Relaxed structures from a DFT study of Cd on Sr's site in SrTiO3 (Pm-3m)

They can include metastable forms and reference structures, such as a clean host or a free molecule. Learned potentials proposed many of the starting structures, and made any amorphous part.

A periodic cell (1 Cd, 36 O, 11 Sr and 12 Ti atoms), relaxed in r2SCAN:
60
Lattice="3.9067 7.8133 3.9067 3.9067 3.9067 -7.8133 -3.9067 7.8133 -3.9067" pbc="T T T"
Ti 1.918 9.8 -9.78
O 0.005 9.702 -9.586
O 1.974 11.728 -9.544
O 1.802 6.088 -7.81
O 2.082 9.613 -7.819
Sr -0.01 11.711 -7.833
O 1.852 13.839 -7.807
O 3.921 5.873 -6.002
O 0.018 9.783 -5.961
O 1.961 11.724 -6.018
O 3.926 13.648 -5.972
Ti 1.944 5.86 -5.889
Ti -1.973 9.749 -5.867
Ti 1.946 9.77 -5.872
Ti 1.933 13.665 -5.882
Ti 5.853 13.687 -5.856
O 3.926 9.798 -5.751
O 0.005 5.819 -5.699
O 1.973 7.819 -5.693
O 0 13.667 -5.746
O 1.954 15.62 -5.686
O 5.966 11.712 -5.592
Cd 7.728 11.698 -3.952
O 1.845 2.138 -3.904
O 2.085 5.696 -3.921
O -2.248 6.185 -3.909
Sr -0.011 7.806 -3.926
Sr 3.898 7.823 -3.909
O -1.813 9.606 -3.906
O 5.972 9.551 -3.906
O 1.875 9.94 -3.896
Sr -0.015 11.713 -3.929
Sr 3.927 11.718 -3.918
O 2.079 13.503 -3.898
Sr 3.89 15.644 -3.915
O 5.976 11.718 -2.205
O 2.009 15.629 -2.168
O -0.016 5.885 -2.139
O 1.977 7.819 -2.117
O 3.929 9.808 -2.05
O 0.003 13.639 -2.148
Ti 1.934 5.861 -1.975
Ti -1.978 9.75 -1.985
Ti 1.943 9.777 -1.955
Ti 5.869 9.751 -1.979
Ti 1.917 13.684 -1.98
O 0.019 1.923 -1.794
O 1.939 3.912 -1.792
O 0.016 9.768 -1.846
O 1.961 11.732 -1.727
Sr -0.001 3.897 -0.011
O 1.815 6.037 -0.007
Sr -0.017 7.822 -0.017
Sr 3.9 7.799 -0.009
O 2.07 9.575 0.022
Sr -0.003 11.712 -0.017
Sr 3.914 11.707 0.001
O 1.999 11.728 1.743
O 1.959 3.905 1.789
Ti 1.952 5.849 1.943

A periodic cell (1 Cd, 36 O, 11 Sr and 12 Ti atoms), relaxed in r2SCAN with forces of up to 0.13 eV/Å left:
60
Lattice="3.9067 7.8133 3.9067 3.9067 3.9067 -7.8133 -3.9067 7.8133 -3.9067" pbc="T T T"
O 1.848 11.743 -9.864
Ti 1.909 9.807 -9.761
Ti 1.93 13.712 -9.763
O 2.022 15.664 -9.59
O 0.032 9.682 -9.515
Cd 3.795 4.011 -7.757
Sr 0.003 7.829 -7.768
Sr 3.893 7.834 -7.792
O 2.135 9.881 -7.768
Sr -0.012 11.747 -7.79
Sr 3.89 11.754 -7.794
O 1.823 13.589 -7.79
Sr 3.888 15.681 -7.79
O 3.923 5.942 -6.006
O 0.013 9.874 -5.973
O 3.941 13.794 -5.982
O 1.906 15.675 -5.968
Ti 1.925 5.875 -5.853
O 1.914 7.848 -5.897
Ti 1.93 13.698 -5.851
Ti 5.843 13.704 -5.858
O -1.816 7.832 -5.756
Ti -1.97 9.787 -5.816
Ti 1.942 9.791 -5.85
Ti 5.848 9.82 -5.848
O 2.049 3.948 -5.7
O 0.022 5.822 -5.675
O 2.051 11.754 -5.739
O 0.019 13.628 -5.69
O 3.935 9.733 -5.627
Sr -0.01 3.964 -3.895
O 2.106 5.966 -3.861
Sr 3.875 7.822 -3.881
Sr -0.024 7.852 -3.882
O 1.811 9.712 -3.862
O -1.731 9.913 -3.858
O 6.174 10.044 -3.868
Sr 0.017 11.765 -3.885
Sr 3.886 11.751 -3.888
O 5.691 13.609 -3.863
O 2.116 13.796 -3.892
O 0.016 5.993 -2.055
O 3.957 9.861 -2.116
O 0.025 13.754 -2.109
O 1.842 3.916 -1.996
O 1.92 11.748 -1.998
Ti 1.921 5.901 -1.944
Ti 1.935 9.806 -1.944
Ti 5.852 9.801 -1.928
Ti 1.919 13.729 -1.933
O -1.804 3.924 -1.845
O 2.051 7.842 -1.817
O 0.028 9.727 -1.743
O 0.024 1.759 -1.618
O 1.821 5.782 0.045
Sr 3.892 7.845 0.033
O 5.691 9.715 0.044
O 2.183 9.881 0.042
O 1.812 13.614 0.031
O 1.851 7.844 1.84

A periodic cell (1 Cd, 78 O, 25 Sr and 26 Ti atoms), relaxed in r2SCAN:
130
Lattice="11.72 3.9067 0 0 11.72 -3.9067 3.9067 0 11.72" pbc="T T T"
O 1.987 7.833 -2.127
O 3.897 9.79 -2.091
O 5.899 11.724 -2.051
Ti 5.853 9.772 -1.952
O 7.832 13.735 -2.033
Ti 9.784 13.671 -1.963
Ti 1.928 9.778 -1.942
Ti 9.761 9.774 -1.944
O 5.86 7.812 -1.827
O 7.817 9.743 -1.849
O 9.736 11.717 -1.791
O 11.722 13.601 -1.773
O 1.952 11.729 -1.734
O 2.023 1.78 0.018
O 5.789 2.07 0.014
Sr 3.912 3.905 0.012
Sr 7.828 3.913 0.008
O 5.937 5.748 0.014
O 1.89 6.024 0.01
O 9.675 6.066 0.017
Sr 3.916 7.812 0.009
Sr 7.804 7.83 0.007
Sr 11.728 7.805 0.008
O 2.068 9.623 0.014
O 9.855 9.627 0.016
O 5.753 9.878 0.006
Sr 3.91 11.722 0.015
Sr 7.809 11.726 0.007
Sr 11.719 11.713 0.021
O 9.661 13.837 0.007
O 9.909 3.903 1.717
O 1.983 3.913 1.809
O 5.9 7.811 1.844
O 1.965 11.724 1.817
O 9.776 11.725 1.834
O 3.915 5.89 1.894
Ti 9.777 5.863 1.935
O 11.734 5.904 1.891
O 7.816 9.787 1.863
Ti 9.764 13.679 1.949
O 11.72 13.685 1.863
Ti 1.94 1.929 1.955
O 3.914 1.935 2.039
Ti 5.86 1.96 1.961
Ti 1.954 5.85 1.966
O 7.832 5.795 2.041
Ti 5.863 5.862 1.963
Ti 1.951 9.765 1.965
Ti 5.862 9.77 1.97
Ti 9.762 9.761 1.96
O 5.829 3.914 2.093
O 1.938 7.821 2.123
O 9.752 7.812 2.117
O 3.913 9.752 2.076
O 11.719 9.756 2.051
O 5.854 11.721 2.09
O 5.947 1.839 3.92
O 1.886 2.117 3.925
Sr 3.903 3.9 3.913
Sr 7.788 3.91 3.928
Sr 11.713 3.904 3.904
O 2.032 5.712 3.917
O 9.835 5.707 3.909
O 5.807 6.003 3.927
Sr 3.907 7.802 3.91
Sr 7.816 7.806 3.916
Sr 11.717 7.815 3.918
O 5.975 9.633 3.923
O 9.661 9.892 3.925
Sr 3.904 11.719 3.924
Sr 7.815 11.73 3.91
Sr 11.715 11.72 3.918
O 9.859 13.558 3.919
O 13.572 13.848 3.926
O 5.862 3.914 5.741
O 9.758 7.812 5.743
O 3.909 9.718 5.71
O 5.882 11.726 5.677
O 13.657 11.719 5.718
O 3.908 1.959 5.796
O 7.817 5.865 5.806
O 11.719 9.758 5.783
Ti 5.858 1.961 5.879
O 3.91 5.876 5.943
Ti 5.859 5.871 5.879
Ti 9.766 5.852 5.856
O 11.723 5.863 5.943
Ti 13.675 5.859 5.861
Ti 5.84 9.785 5.87
Ti 9.759 9.767 5.874
Ti 13.668 9.766 5.869
Ti 9.767 13.677 5.867
Ti 13.687 13.671 5.871
O 7.811 1.95 5.967
O 9.764 3.91 6.005
O 13.68 7.815 6.034
O 7.801 9.775 6.025
O 9.781 11.726 5.988
O 11.736 13.71 5.966
O 5.879 7.832 6.054
O 5.775 2.104 7.829
Sr 3.908 3.919 7.822
Sr 7.815 3.901 7.83
Sr 11.699 3.914 7.808
O 5.933 5.714 7.83
O 13.749 5.697 7.844
O 9.714 5.978 7.827
Sr 3.921 7.813 7.824
Sr 7.844 7.793 7.827
Sr 11.724 7.807 7.825
O 9.877 9.651 7.825
O 13.597 9.913 7.826
O 5.598 10.064 7.829
Sr 7.807 11.724 7.823
Sr 11.718 11.732 7.82
O 13.78 13.476 7.827
O 13.699 7.81 9.628
O 7.818 1.957 9.709
O 9.763 3.91 9.663
O 11.739 5.826 9.713
O 3.913 5.885 9.708
Ti 5.852 1.934 9.787
Ti 5.861 5.864 9.779
Ti 9.767 5.856 9.777
Ti 13.685 5.865 9.786
O 3.921 1.948 9.886
O 5.862 3.911 9.928
O 7.821 5.858 9.852
O 13.781 3.902 10.027
Cd 15.573 3.898 11.699

A periodic cell (1 Cd, 78 O, 25 Sr and 26 Ti atoms, charge +2), relaxed in r2SCAN:
130
Lattice="11.72 3.9067 0 0 11.72 -3.9067 3.9067 0 11.72" pbc="T T T"
O 7.801 13.756 -2.058
O 5.685 7.828 -1.971
Ti 5.847 9.777 -1.958
Ti 9.754 9.758 -1.962
O 11.717 9.904 -1.997
O 3.842 10.017 -2.01
O 9.64 11.714 -2.033
Ti 9.81 13.682 -1.958
O 2.107 7.825 -1.891
Ti 1.947 9.603 -1.938
O 7.8 9.627 -1.894
O 6 11.708 -1.909
O 11.711 13.528 -1.791
O 5.748 1.925 0.01
O 2.157 2.104 0.005
Sr 3.964 3.936 -0.032
Sr 7.803 3.88 -0.03
O 9.647 5.748 0.019
O 1.883 5.759 0.006
O 5.912 5.89 0.016
Sr 3.942 7.793 0.024
Sr 7.791 7.806 -0.014
Sr 11.697 7.781 -0.016
O 5.792 9.732 0.014
O 9.81 9.805 0.008
O 2.005 10.027 -0.046
Sr 7.82 11.696 0.009
Sr 11.655 11.676 0.028
O 9.649 13.587 0.021
Sr 3.989 11.712 0.072
O 0.709 0.617 1.621
O 1.908 7.833 1.788
Ti 9.627 5.8 1.933
O 11.749 5.827 1.863
Ti 1.923 5.935 1.949
O 3.889 5.918 1.901
O 9.844 7.748 1.903
O 7.821 9.727 1.907
Ti 1.936 9.805 1.931
O 11.713 13.699 1.869
O 3.88 1.699 2.047
Ti 5.929 1.933 1.955
Ti 2.091 2.089 1.951
O 5.733 3.893 1.959
O 7.78 5.815 2.045
Ti 5.792 5.852 1.96
O 5.875 7.804 1.994
O 3.895 9.726 2.015
Ti 5.853 9.748 1.958
Ti 9.754 9.733 1.956
O 11.724 9.731 2.027
O 5.844 11.703 1.954
O 9.788 11.688 2.022
Ti 9.749 13.652 1.954
O 2.02 3.908 2.097
O 9.759 3.897 2.111
O 7.806 13.631 2.075
O 1.886 1.758 3.876
O 5.938 1.971 3.919
Sr 7.793 3.879 3.929
O 5.787 5.866 3.93
O 9.824 5.924 3.921
O 2.003 6.001 3.902
Sr 3.902 7.836 3.925
Sr 7.79 7.804 3.921
Sr 11.685 7.827 3.938
O 9.688 9.689 3.919
O 5.924 9.774 3.936
Sr 3.899 11.73 3.901
Sr 7.807 11.709 3.904
Sr 11.681 11.718 3.911
O 13.583 13.547 3.901
O 9.875 13.706 3.917
Sr 3.948 3.939 3.962
Sr 11.647 3.886 3.961
O 13.62 7.806 5.723
O 3.901 1.988 5.777
O 9.704 3.9 5.827
O 7.801 5.931 5.816
Ti 9.759 5.856 5.834
Ti 13.668 5.852 5.831
O 11.712 9.825 5.806
Ti 13.667 9.766 5.85
O 3.9 9.884 5.778
O 9.679 11.715 5.822
Ti 9.741 13.678 5.85
Ti 13.626 13.657 5.824
Ti 5.86 1.946 5.893
O 5.903 3.914 5.898
O 3.896 5.799 5.922
O 11.722 5.813 5.929
Ti 5.852 5.858 5.881
O 5.77 7.848 5.923
O 9.821 7.813 5.926
Ti 5.859 9.767 5.864
Ti 9.756 9.753 5.862
O 5.994 11.737 5.868
O 13.703 3.904 6.006
O 7.794 9.683 5.974
O 13.744 11.728 5.978
O 11.721 13.582 5.979
Cd 15.493 15.472 7.487
O 5.737 1.933 7.826
Sr 3.889 3.904 7.792
Sr 7.81 3.899 7.801
Sr 11.689 3.916 7.798
O 9.698 5.826 7.825
O 5.906 5.905 7.831
O 13.764 5.96 7.821
Sr 3.871 7.808 7.809
Sr 7.839 7.766 7.79
Sr 11.711 7.805 7.801
O 13.61 9.664 7.811
O 9.813 9.802 7.828
Sr 7.86 11.708 7.753
Sr 11.708 11.698 7.809
O 13.814 13.818 7.83
O 5.703 9.94 7.9
O 7.818 2.058 9.649
O 13.541 3.902 9.65
O 5.702 3.898 9.699
O 11.71 5.987 9.709
Ti 5.855 1.905 9.804
O 9.863 3.912 9.811
O 7.794 5.739 9.83
Ti 5.837 5.753 9.769
Ti 9.752 5.863 9.751
Ti 13.652 5.855 9.753
O 13.811 7.796 9.854
O 3.908 1.763 9.95

A periodic cell (1 Cd, 36 O, 11 Sr and 12 Ti atoms), relaxed in r2SCAN with forces of up to 0.11 eV/Å left:
60
Lattice="3.9067 7.8133 3.9067 3.9067 3.9067 -7.8133 -3.9067 7.8133 -3.9067" pbc="T T T"
O 1.946 7.807 -9.754
O 0.003 9.777 -9.777
Ti 1.924 9.793 -9.791
Ti 1.918 13.651 -9.778
Sr 3.881 7.798 -7.826
O 1.948 9.764 -7.815
Sr -0.023 11.714 -7.822
Sr 3.893 11.72 -7.825
O 1.941 13.677 -7.81
Sr 3.88 15.642 -7.828
Ti 1.925 5.87 -5.855
O 3.908 5.851 -5.864
O -1.918 7.814 -5.886
O 1.963 7.808 -5.869
O -0.002 9.763 -5.863
Ti 1.929 9.772 -5.877
O 3.9 9.781 -5.851
Ti 5.83 9.751 -5.864
O 1.943 11.722 -5.86
Ti 1.932 13.669 -5.862
O 3.903 13.663 -5.854
Ti 5.836 13.689 -5.878
O 1.965 15.633 -5.866
O 5.851 7.821 -5.85
Ti -1.984 9.748 -5.83
O 5.882 11.721 -5.836
O 1.951 1.962 -3.912
O -1.913 5.836 -3.907
O 1.951 5.849 -3.913
Sr -0.03 7.819 -3.904
Sr 3.89 7.81 -3.9
O -1.924 9.789 -3.903
O 1.941 9.766 -3.908
O 5.869 9.786 -3.905
Sr -0.011 11.717 -3.91
Sr 3.879 11.727 -3.9
Cd 7.455 11.72 -3.911
O 1.938 13.673 -3.908
O 5.879 13.652 -3.908
Sr 3.889 15.63 -3.906
O 0.003 1.952 -1.953
O 1.957 3.907 -1.95
O -0.002 5.85 -1.95
Ti 1.934 5.853 -1.952
O 3.897 5.873 -1.951
O 1.942 7.814 -1.959
Ti 1.928 9.771 -1.967
O 3.904 9.766 -1.958
O 1.952 11.721 -1.954
O 5.877 11.719 -1.973
O 3.912 13.67 -1.967
O -1.906 7.814 -1.923
O -0.006 9.78 -1.943
Ti 5.836 9.757 -1.933
O -0.002 13.679 -1.942
Ti 1.917 13.692 -1.938
O 1.949 5.87 0.008
Sr 3.886 7.808 0.022
O 1.955 9.757 0.005
Sr 3.886 11.723 0.004

A periodic cell (1 Cd, 36 O, 11 Sr and 12 Ti atoms), relaxed in r2SCAN with forces of up to 0.17 eV/Å left:
60
Lattice="3.9067 7.8133 3.9067 3.9067 3.9067 -7.8133 -3.9067 7.8133 -3.9067" pbc="T T T"
Ti 1.934 9.776 -9.77
O 0.006 9.878 -9.566
Sr 3.906 7.791 -7.81
O 2.129 9.746 -7.816
Sr -0.007 11.72 -7.8
O 1.765 13.674 -7.832
Sr 3.897 15.633 -7.817
O 3.908 5.598 -6.164
O 0.018 9.653 -6.003
O 3.905 13.579 -6.035
Ti 1.93 5.837 -5.88
Ti 1.955 9.752 -5.863
O 1.869 11.723 -5.873
Ti 1.94 13.673 -5.874
O 2.054 15.64 -5.892
O 5.777 15.647 -5.906
O 2.115 7.803 -5.849
O 5.714 7.81 -5.831
Ti -1.975 9.749 -5.839
Ti 5.856 13.654 -5.845
O -0.009 5.978 -5.692
O 3.931 9.886 -5.698
O 2.145 5.867 -3.931
Sr -0.017 7.816 -3.9
Sr 3.9 7.82 -3.887
O -1.749 9.796 -3.91
O 1.816 9.783 -3.905
O 6.109 9.853 -3.903
Sr 0.003 11.707 -3.938
Sr 3.901 11.72 -3.9
Cd 7.767 11.651 -3.906
O 2.11 13.69 -3.911
O 5.643 13.717 -3.918
Sr 3.893 15.631 -3.922
O 0.006 5.756 -2.154
O -0.003 13.533 -2.161
O 3.917 9.674 -2.11
O 2.056 3.91 -1.962
Ti 1.94 5.849 -1.966
O 1.866 7.817 -1.971
Ti -1.966 9.726 -1.977
Ti 1.918 13.675 -1.959
O 1.824 15.641 -1.953
O -1.777 7.818 -1.906
Ti 1.942 9.76 -1.945
Ti 5.86 9.777 -1.947
O 2.067 11.739 -1.913
O 5.702 11.726 -1.925
O 0.003 2.066 -1.796
O 3.91 5.952 -1.807
O 0.004 9.884 -1.812
O 1.788 5.87 -0.002
Sr 0.002 7.803 -0.008
Sr 3.895 7.8 0.009
O 2.11 9.745 -0.002
O 5.705 9.764 0.003
Sr 3.897 11.697 0.001
O 1.693 13.786 -0.002
Ti 1.956 5.84 1.949
O 2.101 7.824 1.979

A periodic cell (1 Cd, 36 O, 11 Sr and 12 Ti atoms, charge +2), relaxed in HSE06 with forces of up to 0.14 eV/Å left:
60
Lattice="3.9067 7.8133 3.9067 3.9067 3.9067 -7.8133 -3.9067 7.8133 -3.9067" pbc="T T T"
O 0.727 12.397 -10.066
O 0.027 9.64 -9.592
O 2.078 15.635 -9.623
O 2.062 9.934 -7.843
O 1.928 13.519 -7.831
Sr -0.053 11.696 -7.749
Ti 1.83 5.828 -5.913
O 3.969 5.848 -5.939
O 2.007 7.779 -5.926
O 0.056 9.804 -5.947
Ti 1.948 9.795 -5.896
O 5.774 11.706 -5.92
Ti 1.966 13.689 -5.946
O 3.948 13.756 -5.925
O 1.906 15.601 -5.944
O -1.822 7.818 -5.797
Ti -1.967 9.73 -5.843
O 3.961 9.684 -5.757
O 2.064 11.7 -5.766
O 0.019 13.58 -5.809
O 1.982 3.907 -5.715
O 0.001 5.798 -5.737
Sr 0.07 7.817 -3.984
Sr 0.079 11.768 -3.983
O 2.027 5.942 -3.882
Sr 3.898 7.821 -3.883
O 1.904 9.718 -3.881
O -1.722 9.936 -3.891
O 6.046 9.902 -3.871
Sr 3.905 11.691 -3.922
O 5.749 13.599 -3.879
O 2.04 13.706 -3.869
Sr 3.86 15.6 -3.892
O -2.083 5.977 -3.803
O 1.825 3.922 -2.014
Ti 1.956 5.866 -2.011
O -0.04 6.086 -2.014
Ti 2.054 9.74 -1.975
O 3.92 9.819 -2.038
Ti 5.961 9.816 -1.969
Ti -1.773 9.911 -1.997
Ti 1.913 13.671 -1.995
O 0.024 13.789 -2.021
O -1.77 3.896 -1.898
Ti -1.914 5.664 -1.942
O 2.085 7.812 -1.865
O -0.002 9.536 -1.852
O 1.862 11.726 -1.916
O 0.029 1.772 -1.739
Cd -0.029 15.437 -0.297
Sr 3.961 7.807 -0.056
Sr 0.046 3.854 -0.014
O 1.9 5.771 0.038
Sr 0.069 7.79 0.032
O 5.776 9.707 0.038
O 2.082 9.803 0.049
Sr 0.047 11.749 0.026
Sr 3.95 11.663 -0.042
Ti 1.925 5.865 1.903
Ti 1.952 9.662 1.939

A periodic cell (1 Cd, 36 O, 11 Sr and 12 Ti atoms, charge +1, net moment 1 μB), relaxed in HSE06 with forces of up to 0.16 eV/Å left:
60
Lattice="3.9067 7.8133 3.9067 3.9067 3.9067 -7.8133 -3.9067 7.8133 -3.9067" pbc="T T T"
Ti 1.949 9.804 -9.735
O 0.005 9.848 -9.635
Sr 0.019 7.841 -7.849
Sr 3.881 7.816 -7.793
O 2.074 9.695 -7.844
Sr 0.015 11.738 -7.84
Sr 3.899 11.73 -7.804
O 1.816 13.732 -7.829
Sr 3.881 15.616 -7.819
O 3.917 5.634 -6.112
O 0.031 9.686 -5.959
O 3.92 13.58 -5.974
Ti 1.932 5.869 -5.873
O 5.729 7.799 -5.92
O 1.886 11.723 -5.916
Ti 1.943 13.695 -5.894
O 2.084 7.803 -5.798
Ti 1.952 9.786 -5.837
Ti -1.968 9.866 -5.841
O 3.926 9.88 -5.773
Ti 5.867 13.676 -5.849
O 2.048 15.613 -5.828
O 0.004 5.917 -5.708
O 2.124 5.817 -3.928
Sr -0.011 7.817 -3.924
Sr 3.915 7.841 -3.904
O -1.789 9.719 -3.93
O 5.981 9.702 -3.897
O 1.887 9.846 -3.896
Sr 0.007 11.698 -3.939
Sr 3.945 11.719 -3.931
Cd 7.701 11.711 -3.873
O 2.077 13.649 -3.881
O 5.699 13.788 -3.912
O 0.003 5.786 -2.157
O -0.016 13.497 -2.144
Ti 1.944 5.895 -1.984
O 1.878 7.815 -2.032
Ti -1.956 9.732 -1.985
O 3.91 9.683 -2.029
Ti 5.875 9.769 -1.992
O 5.765 11.693 -1.982
Ti 1.936 13.576 -1.983
O 1.852 15.618 -1.988
O 2.048 3.917 -1.922
Ti 1.955 9.728 -1.939
O 0.015 9.863 -1.861
O 0.015 2.09 -1.824
O 3.911 5.938 -1.835
O -1.799 7.819 -1.835
O 2.047 11.731 -1.803
O 1.67 14.014 -0.079
O 1.819 5.947 -0.02
Sr 3.891 7.795 0.007
O 2.06 9.648 0.013
O 5.775 9.713 0.049
Sr 3.939 11.673 -0.003
O 1.883 11.758 1.785
Ti 1.976 5.834 1.92
O 2.151 7.816 2.117

A periodic cell (1 Cd, 36 O, 11 Sr and 12 Ti atoms, charge +2), relaxed in DD-RSH-CAM with forces of up to 0.17 eV/Å left:
60
Lattice="3.9067 7.8133 3.9067 3.9067 3.9067 -7.8133 -3.9067 7.8133 -3.9067" pbc="T T T"
O 0.736 12.43 -10.055
O 0.035 9.641 -9.608
O 2.076 15.65 -9.64
O 2.05 9.91 -7.845
Sr -0.053 11.693 -7.76
O 1.943 13.555 -7.835
Ti 1.828 5.824 -5.909
O 3.97 5.868 -5.932
O 2.001 7.773 -5.919
O 0.059 9.795 -5.937
Ti 1.953 9.79 -5.892
O 5.792 11.709 -5.906
Ti 1.974 13.683 -5.943
O 3.948 13.735 -5.911
O 1.916 15.598 -5.93
O 0 5.801 -5.756
O -1.841 7.816 -5.795
Ti -1.962 9.727 -5.842
O 3.961 9.702 -5.777
O 2.05 11.7 -5.785
O 0.022 13.594 -5.821
O 1.971 3.905 -5.731
Sr 0.075 7.809 -3.979
Sr 0.083 11.768 -3.992
O 2.016 5.932 -3.885
Sr 3.895 7.831 -3.88
O 1.916 9.725 -3.882
O -1.735 9.938 -3.89
O 6.026 9.889 -3.87
Sr 3.893 11.687 -3.928
O 5.76 13.597 -3.875
O 2.021 13.703 -3.862
Sr 3.845 15.601 -3.893
O -2.072 5.961 -3.795
O 1.849 3.923 -2.008
Ti 1.962 5.865 -2.013
O -0.043 6.053 -1.997
Ti 2.045 9.735 -1.969
O 3.918 9.812 -2.019
Ti 5.963 9.814 -1.971
Ti -1.778 9.938 -1.999
Ti 1.915 13.668 -1.987
O 0.026 13.786 -1.998
O -1.789 3.882 -1.898
Ti -1.915 5.639 -1.941
O 2.076 7.812 -1.88
O -0.013 9.558 -1.867
O 1.871 11.723 -1.908
O 0.031 1.787 -1.761
Cd -0.023 15.437 -0.286
Sr 3.962 7.806 -0.06
Sr 0.049 3.862 -0.019
O 1.918 5.794 0.034
Sr 0.071 7.791 0.027
O 5.788 9.71 0.039
O 2.07 9.786 0.049
Sr 0.043 11.743 0.029
Sr 3.959 11.658 -0.037
Ti 1.929 5.871 1.903
Ti 1.958 9.665 1.947

A periodic cell (1 Cd, 36 O, 11 Sr and 12 Ti atoms), relaxed in DD-RSH-CAM with forces of up to 0.18 eV/Å left:
60
Lattice="3.9067 7.8133 3.9067 3.9067 3.9067 -7.8133 -3.9067 7.8133 -3.9067" pbc="T T T"
Ti 1.892 9.785 -9.819
O 0.038 9.729 -9.663
O 1.963 11.746 -9.631
Sr -0.037 11.706 -7.859
O 1.904 6.013 -7.789
O 2.039 9.704 -7.786
O 1.929 13.77 -7.783
O 2.077 3.927 -6.004
O -1.863 7.84 -5.951
Ti 1.938 5.854 -5.93
O 3.945 5.955 -5.878
Ti -2.012 9.728 -5.874
O 0.036 9.813 -5.901
Ti 1.9 9.76 -5.906
O 2.01 11.732 -5.915
Ti 1.909 13.664 -5.914
O 3.943 13.699 -5.891
Ti 5.823 13.673 -5.888
O 0.033 5.817 -5.775
O 1.941 7.83 -5.757
O 3.946 9.754 -5.784
O 0.031 13.658 -5.787
O 1.952 15.64 -5.756
O 5.898 11.742 -5.691
Cd 7.576 11.439 -4.059
O 1.919 2.067 -3.895
O 2.036 5.774 -3.891
O -2.046 6.011 -3.879
Sr -0.031 7.793 -3.95
Sr 3.868 7.809 -3.934
O -1.837 9.73 -3.887
O 5.966 9.678 -3.881
O 1.93 9.864 -3.875
Sr -0.023 11.707 -3.948
Sr 3.883 11.711 -3.941
O 2.024 13.605 -3.875
Sr 3.88 15.628 -3.936
O -1.885 3.926 -2.038
Ti 1.91 5.833 -2.017
O 0.026 5.909 -2.016
O 2.017 7.831 -2.018
Ti -2.018 9.724 -2.022
Ti 5.82 9.745 -1.965
Ti 1.899 9.751 -1.993
O 3.953 9.833 -1.995
O -1.879 11.743 -2.015
O 0.035 13.746 -1.99
Ti 1.927 13.66 -2.006
O 0.038 1.93 -1.87
O 1.941 3.929 -1.86
O 0.039 9.748 -1.873
O 1.946 11.746 -1.831
Sr -0.037 3.885 -0.053
O 1.916 5.959 0.025
Sr -0.035 7.812 -0.035
Sr 3.871 7.792 -0.021
O 2.039 9.684 0.035
Sr -0.023 11.693 -0.032
Sr 3.875 11.71 -0.019
Ti 1.893 5.807 1.889

A periodic cell (1 Cd, 36 O, 11 Sr and 12 Ti atoms, charge +1, net moment 1 μB), relaxed in DD-RSH-CAM with forces of up to 0.12 eV/Å left:
60
Lattice="3.9067 7.8133 3.9067 3.9067 3.9067 -7.8133 -3.9067 7.8133 -3.9067" pbc="T T T"
Ti 1.955 9.784 -9.755
O 0.003 9.873 -9.708
Sr 0.053 7.832 -7.872
O 1.877 5.953 -7.82
Sr 3.878 7.824 -7.795
O 2.025 9.717 -7.847
Sr 0.018 11.745 -7.834
Sr 3.883 11.729 -7.8
O 1.89 13.719 -7.811
Sr 3.884 15.598 -7.818
O 3.925 5.697 -6.001
Ti 1.924 5.883 -5.875
O 5.765 7.805 -5.915
O 0.031 9.703 -5.916
Ti -1.977 9.899 -5.858
O 1.902 11.721 -5.888
O 3.927 13.597 -5.916
Ti 1.953 13.697 -5.889
O 0.009 5.913 -5.77
O 2.053 7.799 -5.82
Ti 1.943 9.793 -5.836
O 3.928 9.856 -5.813
O 2.046 15.623 -5.837
O 2.062 5.819 -3.918
Sr -0.017 7.818 -3.921
Sr 3.917 7.827 -3.933
O -1.854 9.712 -3.938
O 5.945 9.724 -3.896
O 1.929 9.816 -3.908
Sr 0.004 11.713 -3.93
Sr 3.93 11.717 -3.941
O 2.031 13.692 -3.877
Cd 7.615 11.568 -3.691
O 0.009 5.799 -2.087
O -0.008 13.53 -2.084
Ti 1.95 5.907 -1.987
O 1.899 7.814 -2.019
Ti -1.977 9.724 -2.005
O 3.918 9.691 -1.991
Ti 5.84 9.75 -1.964
O 5.793 11.7 -2.004
Ti 1.924 13.561 -1.965
O 1.877 15.632 -2.009
O 0.021 2.109 -1.925
O 2.048 3.926 -1.919
O 3.921 5.934 -1.884
O -1.825 7.827 -1.869
Ti 1.936 9.727 -1.944
O 0.021 9.843 -1.919
O 2.041 11.721 -1.863
O 1.78 13.911 -0.067
O 1.876 5.938 -0.011
Sr 3.877 7.796 0.004
O 2.008 9.677 -0.002
O 5.828 9.734 0.037
Sr 3.916 11.703 -0.01
O 1.884 11.762 1.835
Ti 1.967 5.833 1.917
Ti 1.977 9.745 1.962
O 2.122 7.825 2.076

A periodic cell (36 O, 12 Sr and 12 Ti atoms), relaxed in HSE06 with forces of up to 0.12 eV/Å left:
60
Lattice="3.9067 7.8133 3.9067 3.9067 3.9067 -7.8133 -3.9067 7.8133 -3.9067" pbc="T T T"
Ti 1.931 9.757 -9.782
Ti 1.935 13.662 -9.782
O 0.039 9.748 -9.67
O 1.955 11.737 -9.646
O 1.925 5.955 -7.766
Sr 3.901 7.806 -7.816
O 2.045 9.702 -7.767
Sr -0.009 11.718 -7.82
Sr 3.895 11.718 -7.817
O 1.924 13.768 -7.77
Sr 3.899 15.621 -7.818
O 2.022 3.923 -5.897
Ti 1.934 5.855 -5.876
O 3.943 5.906 -5.881
O -1.887 7.834 -5.899
Ti -1.975 9.752 -5.872
O 0.04 9.816 -5.88
Ti 1.933 9.76 -5.878
Ti 5.841 9.759 -5.874
O 2.025 11.735 -5.896
Ti 1.926 13.668 -5.876
O 3.946 13.721 -5.882
Ti 5.84 13.662 -5.875
O 0.038 5.842 -5.761
O 3.945 9.747 -5.762
O 0.04 13.653 -5.756
O 1.958 7.83 -5.734
O 5.864 11.739 -5.737
O 1.96 15.642 -5.734
O 1.931 2.047 -3.862
O 2.046 5.796 -3.861
O -1.983 5.957 -3.862
Sr -0.01 7.806 -3.914
Sr 3.896 7.808 -3.908
O -1.864 9.703 -3.863
O 5.952 9.699 -3.863
O 1.927 9.861 -3.858
Sr -0.011 11.716 -3.908
Sr 3.901 11.713 -3.914
Sr 7.804 11.716 -3.907
O 2.05 13.607 -3.861
Sr 3.897 15.621 -3.908
O -1.885 3.928 -1.991
Ti 1.929 5.843 -1.972
O 0.038 5.911 -1.976
O 2.024 7.833 -1.989
Ti 1.931 9.751 -1.97
O 3.946 9.815 -1.972
Ti 5.84 9.759 -1.969
O -1.886 11.734 -1.99
O 0.039 13.72 -1.976
Ti 1.934 13.657 -1.968
O 0.039 1.938 -1.857
O 0.037 9.748 -1.858
O 1.958 3.927 -1.83
O 1.959 11.739 -1.829
O 1.923 5.957 0.043
Sr 3.896 7.805 -0.005
O 2.042 9.703 0.048
Sr 3.898 11.713 -0.002
